DFT results

In experiments on HgIn2Te4 (I-42m), the C11 is 43.1 GPa (defect stannite, single crystal, 77 K, ultrasonic), the C12 is 25.4 GPa (defect stannite, single crystal, 77 K, ultrasonic) and the C13 is 21.8 GPa (defect stannite, single crystal, ultrasonic pulse superposition). PBE+D3 predicts that HgIn2Te4 (space group I-42m) has a rigidity modulus μ of the isotropic aggregate of 14.6 GPa, an E_iso of 37.6 GPa, an isotropic Poisson's ratio of 0.286, an elastic modulus C11 of 42.0 GPa, an elastic modulus C12 of 27.4 GPa and an elastic modulus C13 of 21.7 GPa.
RPBE gives B19 TiPd a spin magnetic moment of Ti of 0.00 μ_B.
In experiments on SbTeI (C2/m), a = 13.698, b = 4.229, c = 9.191 Å (monoclinic, single crystal, single-crystal XRD, on the paper's own axes). HSE gives antimony telluride iodide (space group C2/m) a lattice parameter a of 14.777 angstrom, a b of 4.272 angstrom, a unit cell dimension c of 9.720 angstrom and a ∠(a, c) of 131.27 deg.
Experiment gives Ti5Si3 (P63/mcm) a formation enthalpy of -580 kJ/mol (298 K). rVV10 gives D88 pentatitanium trisilicide an enthalpy of formation of -0.7 eV/atom.
In the lab, CdFe2O4 (Fd-3m) shows a band gap of 2.3 eV (n-type electrode). HSE gives spinel cadmium iron oxide (space group Fd-3m) a calculated Eg of 3.4 eV.
Experiment gives Zr2InC (P63/mmc) a bulk modulus of 127 GPa (MAX phase). PET-OMAD, Reuss's bound at 300 K, on a structure that the potential relaxed and DFT didn't predicts that Zr2InC MAX phase has a bulk modulus B of 108 GPa.
Measurements on Cs2SnI6 (Fm-3m) find a volume of 43.67 Å³/atom (293 K, diffraction). rev-vdW-DF2 gives Cs2SnI6 (space group Fm-3m) a mean atomic volume of 44 A^3/atom.
As measured, Cs2CuNbSe4 (Fddd) has a = 5.804, b = 14.486, c = 25.418 Å (293 K, diffraction, on the paper's own axes). PBE0 gives Cs2CuNbSe4 (space group Fddd) a lattice parameter a of 5.820 angstrom, a b of 14.878 angstrom and a unit cell dimension c of 25.905 angstrom.
In experiments on LiF (Fm-3m), the C44 is 63.5 GPa (cubic, single crystal, 298 K). r²SCAN+D4 gives lithium fluoride (space group Fm-3m) an elastic modulus C33 of 143 GPa, an elastic modulus C44 of 68.0 GPa and an elastic modulus C66 of 68.0 GPa.
When CuTe (Pmmn) is measured, the formation enthalpy is -23.6 kJ/mol (powder, 298 K, emf). r²SCAN+D4 gives vulcanite copper(II) telluride (space group Pmmn) an enthalpy of formation of -0.1 eV/atom.
As measured, CsAuCl3 (I4/mmm) has a = 7.49, c = 10.87 Å (tetragonal perovskite superlattice). r²SCAN gives tetragonal CsAuCl3 perovskite (space group I4/mmm) a lattice parameter a of 7.451 angstrom and a unit cell dimension c of 10.981 angstrom.
HSE predicts that zinc dibromide (space group I4_1/acd) (remark: it relaxed far from the starting structure) has a calculated minimum direct energy gap of 4.82 eV.